{"formula": "La2FeScO6", "sg": "R-3", "xc": "CHGNet 0.3.0 (machine-learned potential)", "lowest zone-center optical phonon frequency (negative if imaginary) [cm⁻¹]": -50.82}
{"formula": "Mo6CaS8", "sg": "R-3", "case": "-0.8% uniaxial strain along [0001]", "xc": "revPBE", "remark": "doubtful", "mean density of states in a window of roughly ±0.4 eV centred on EF [states/eV per atom]": 0.457}
{"formula": "GaBP2", "sg": "P-4m2", "case": "keeping the AlBP2 lattice", "xc": "GW (G₀W₀@PBEsol)", "calculated Eg [eV]": 1.02}
{"formula": "Th2Co17", "sg": "R-3m", "case": "uniaxial [11-20] strain of +3%, laterally clamped", "xc": "CHGNet 0.3.0 (machine-learned potential)", "strain-induced change in total energy [meV per atom]": 6.648, "σ_uniaxial (tensile > 0) [GPa]": 5.281}
{"formula": "RhCu3", "sg": "R-3m", "case": "keeping the NiCu3 lattice", "xc": "r²SCAN", "mean density of states in a window of roughly ±0.2 eV centred on EF [states/eV per atom]": 0.608, "avg. Fermi velocity vF [10⁵ m/s]": 4.679}
{"formula": "willemite-II silicon nitride", "sg": "I-43d", "case": "-0.75% [111] uniaxial strain", "xc": "PBEsol", "V/N [Å3/atom]": 9.6, "observed": "unstrained Si3N4 (P63/m): volume = 10.42 Å³/atom (diffraction)"}
{"formula": "ordered NiSi0.25Ge0.75", "sg": "P21/m", "xc": "LDA", "minimum first-shell distance around Ni [Å]": 2.254, "longest center-to-vertex distance in the Ni coordination polyhedron [Å]": 2.765}
{"formula": "SrFe2TiO6", "sg": "P4/mmm", "xc": "PBEsol", "remark": "doubtful", "enthalpy of formation [eV per atom]": -1.77}